CaCoPtSi2 (I-4m2) by DFT (PBEsol) -> formation energy -0.81 eV/atom
CdCN2 (cadmium cyanamide) (R-3m) by vdW-DF3-opt1 -> electron effective mass 0.68 m_e
CaPt3Sc2 (P4/mmm) by LAK (remark: doubtful: it includes the strain energy of another functional's geometry) -> formation energy -1.24 eV/atom
α-BeI2 (Ibam) by LDA+SOC -> electron effective mass 0.89 m_e
Cu2CdSnSe4 (copper cadmium tin selenide) (Fmm2) by PET-OMAD-S (machine-learned potential) -> energy relative to the I-4 order -3.628 meV/atom
CuNi5 (P-6m2) by RPA@PBEsol (remark: doubtful: it includes the strain energy of another functional's geometry) -> formation energy -0.01 eV/atom
ordered Si0.125Ge0.875 (P-4m2), +3% uniaxial strain along [001] by M06 -> computed smallest direct gap 1.064 eV
wolframite nickel(II) tungstate, +1.5% uniaxial strain along [010] by PET-OMat-S (machine-learned potential) -> volume 11.3 Å³/atom [experimental value: unstrained NiWO4 (P2/c): volume 10.65 Å³/atom (diffraction)]
Pd3Zn8 (C2/m) by r2SCAN meta-GGA -> lowest optical phonon at the zone centre (negative if imaginary) 65.88 cm⁻¹
PY2 (P4/nmm) by HSE06 hybrid DFT -> elastic constant C33 197.8 GPa, elastic constant C44 53.77 GPa, Poisson's ratio (Hill average) 0.211, longitudinal speed of sound in a polycrystal 5.544 km/s, transverse speed of sound in a polycrystal 3.355 km/s, elastic Debye temperature 386.7 K
Bi2Hf6Hg (P-62m), on the lattice of Hf6ZnBi2 by TM -> density of states within about 0.2 eV of the Fermi level 0.528 states/eV per atom
Cu2NbTi3 (P4/mmm) by PET-OMat-S (machine-learned potential) -> volume 15.6 Å³/atom
Pt3In2 (P63/mmc) by r2SCAN meta-GGA -> volume 18.9 Å³/atom
MnSe4Ti2 (C2/m), spins parallel by WC -> magnetic moment 0.48 μB/atom
CoCl3 (cobalt trichloride) (R-3) by RPA@r²SCAN -> energy relative to the C2/m structure 2.42 meV/atom
CoPd5 (R32), -3% biaxial strain in the (0001) plane by HSE06 hybrid DFT -> magnetic moment 0.64 μB/atom
Na5NpO6 (C2/m), +2.25% biaxial strain in the (100) plane by DD-RSH-CAM -> computed smallest direct gap 5.647 eV
AgHg2InS4 (Pmn21) by MACE-MPA-0+D3(BJ) (machine-learned potential) -> bulk modulus 53 GPa
LuN2Zr (P4/mmm) by AM05 -> elastic constant C13 89.93 GPa, elastic constant C33 502.5 GPa, elastic constant C44 155.4 GPa, Poisson's ratio (Hill average) 0.198, longitudinal speed of sound in a polycrystal 6.782 km/s, transverse speed of sound in a polycrystal 4.163 km/s
AsSb5 (Cm), -2.4% biaxial strain in the (001) plane, other dimensions held by MS-B86bl -> density of states within about 0.2 eV of the Fermi level 0.151 states/eV per atom
Co2MgO3 (Cmmm) by r2SCAN meta-GGA (remark: doubtful: it includes the strain energy of another functional's geometry) -> formation energy -1.38 eV/atom
In4MgSSb4 (R3m) by PET-OMat-S (machine-learned potential) -> formation energy -0.28 eV/atom
Ir4La2NOSi4 (P4/mmm) by HSE06 hybrid DFT (remark: doubtful: it includes the strain energy of another functional's geometry) -> formation energy -1.45 eV/atom
Fe7Rh (Fm-3m) by DFT-LDA (remark: doubtful: it includes the strain energy of another functional's geometry) -> formation energy 0.29 eV/atom